First-principles data

NaCl-type tin monosulfide by PET-MAD-S 1.6 (machine-learned potential) -> mean atomic volume 24.7 Å3/atom [experiment: volume 24.39 Å³/atom (diffraction)]
calcium zirconium tin carbide (Ca3Zr3Sn2C2) (P-4m2), biaxially strained by +1% in the (100) plane by PW91 -> mean density of states in a window of roughly ±0.2 eV centred on E_F 0.527 states/eV per atom
Ag5CuSn2 (Pmm2), -3% biaxial strain in the (010) plane by PBE -> mean density of states in a window of roughly ±0.2 eV centred on E_F 0.275 states/eV per atom, average of the two in-plane principal stresses (tension taken as positive) -2.395 GPa
NiAs-type cobalt arsenide by LDA -> enthalpy of formation -0.39 eV per atom [experiment: CoAs (CoP type, Pnma): formation enthalpy -13.6 kcal/mol, or -0.295 eV/atom (298 K)]
Ge3Si3C2 (Pmm2), +3.6% biaxial strain in the (001) plane by PBEsol -> mean density of states in a window of roughly ±0.4 eV centred on E_F 0.123 states/eV per atom, average of the two in-plane principal stresses (tension taken as positive) 5.907 GPa
GaB2As3 (P3m1) by PBEsol -> elastic modulus C44 65.48 GPa, ν_H 0.214, estimated Vickers hardness (empirical correlation) 11.03 GPa, longitudinal wave velocity of the polycrystalline aggregate 6.141 km/s, v_t (polycrystal) 3.702 km/s, Debye temperature derived from elastic moduli 479.5 K
hafnium tantalum telluride (HfTaTe4), 2D sheet, ε_biax = +1% in plane by PBE -> mean density of states in a window of roughly ±0.2 eV centred on E_F 0.501 states/eV per atom, strain energy per atom 1.340 meV/atom, average in-plane stress (tensile positive) 0.651 N/m
tin zinc oxide (Sn3Zn2O5) (R-3m) by MACE-MPA-0 (machine-learned potential) (remark: without LO-TO splitting) -> maximum zone-center phonon frequency (no LO-TO splitting) 410 cm⁻¹
copper indium aluminum telluride (Cu2InAlTe4) (I-4), +2.4% strain along [110], no Poisson relaxation by LDA -> calculated E_g^dir 0.293 eV
cupric oxide (P42/mmc) by PBEsol -> enthalpy of formation -0.61 eV per atom [experiment: CuO (tenorite, C2/c): formation enthalpy -157.3 kJ/mol (298 K)]
Ca2SbPO6 (Fm-3m) by PBE (remark: without LO-TO splitting) -> maximum zone-center phonon frequency (no LO-TO splitting) 766 cm⁻¹
barium zirconium tin oxide (Ba2ZrSnO6) (Fm-3m), lattice fixed to that of Sr2ZrSnO6 by HSE06@PBE -> calculated E_g^dir 6.558 eV [experiment: unstrained BaZr0.5Sn0.5O3 (alloy, Pm-3m): band gap 4.2 eV (UV-vis diffuse reflectance at room temperature)]
NbC (P63/mmc) by PBE (remark: without LO-TO splitting) -> maximum zone-center phonon frequency (no LO-TO splitting) 591 cm⁻¹
WZrS2Te2 (P-6m2), ε_biax = +1.5% in the (0001) plane, all other strains zero by LDA -> mean density of states in a window of roughly ±0.2 eV centred on E_F 0.394 states/eV per atom
ordered Cd0.5Zn0.5Te (R3m) by MACE-MPA-0 (machine-learned potential) (remark: without LO-TO splitting) -> maximum zone-center phonon frequency (no LO-TO splitting) 158 cm⁻¹
zirconium disulfide (P21/c), biaxially strained by -0.8% in the (010) plane by GFN1-xTB (tight binding) (remark: doubtful) -> electron effective mass 2.93 m_0
ordered GaP0.6As0.4 (R3m), -4.5% uniaxial deformation along [1-100] by PBE -> orientationally averaged effective hole mass (harmonic average) 0.149 m_0, strain energy per atom 17.51 meV/atom, uniaxial stress σ (positive in tension) -5.521 GPa
GaYN2 (P3m1) by PBEsol (remark: doubtful) -> orientationally averaged electronic relative permittivity ε_r,∞ 7.362, long-wavelength refractive index n_∞ averaged over polarisation directions 2.713
BaCo8P4 (I4/m) by PBE -> enthalpy of formation -0.57 eV per atom
indium antimonide (Cmcm) by optB88-vdW -> mean atomic volume 30.3 Å3/atom [experiment: InSb (F-43m): volume 33.98 Å³/atom (diffraction)]
copper cobalt nickel phosphide (Cu3CoNi2P3) (Amm2), biaxially strained by -1.5% in the (010) plane by PBE (remark: doubtful) -> (010) out-of-plane strain 1.874 %
MgSnO2 (Amm2) by SCAN -> orientationally averaged effective hole mass (harmonic average) 0.613 m_0
Ge4S2SeTe (Pm), biaxially strained by +1% in the (001) plane by LDA -> mean atomic volume 22.0 Å3/atom
Al3PAs2 (I-4m2) by PBEsol -> lattice constant a 3.968 Å, lattice parameter c 16.82 Å, D_calc 3.282 g/cm^3, mean nearest-neighbor separation 2.420 Å
WMo3S6Se2 (Cm), biaxially strained by +4.5% in the (100) plane by PET-OMAD-S+D3(BJ) (machine-learned potential) -> mean atomic volume 18.1 Å3/atom
ordered AlP0.5Sb0.5 (P-4m2) by PBE+D3 (remark: without LO-TO splitting) -> maximum zone-center phonon frequency (no LO-TO splitting) 381 cm⁻¹
CaCO3 (Pnma), +1% uniaxial strain along [001] by PET-MAD-S 1.6 (machine-learned potential) -> mean atomic volume 12.5 Å3/atom [experiment: unstrained CaCO3 (Pnma): volume 11.35 Å³/atom (diffraction)]
CdZnSeTe (R3m), biaxially strained by -1.2% in the (10-10) plane by Stillinger-Weber (force field) -> mean atomic volume 27.5 Å3/atom
ordered NiGe0.5Si0.5 (P21/c) by WC -> mean atomic volume 12.6 Å3/atom
MgZn5O6 (Cm), +1.6% biaxial strain in the (001) plane by PBE -> mean atomic volume 12.6 Å3/atom
In2GaAlO6 (R3), +2.4% biaxial strain in the (0001) plane by PBE -> mean atomic volume 11.3 Å3/atom
Cd4S3Se (P3m1) by SCAN -> enthalpy of formation -0.75 eV per atom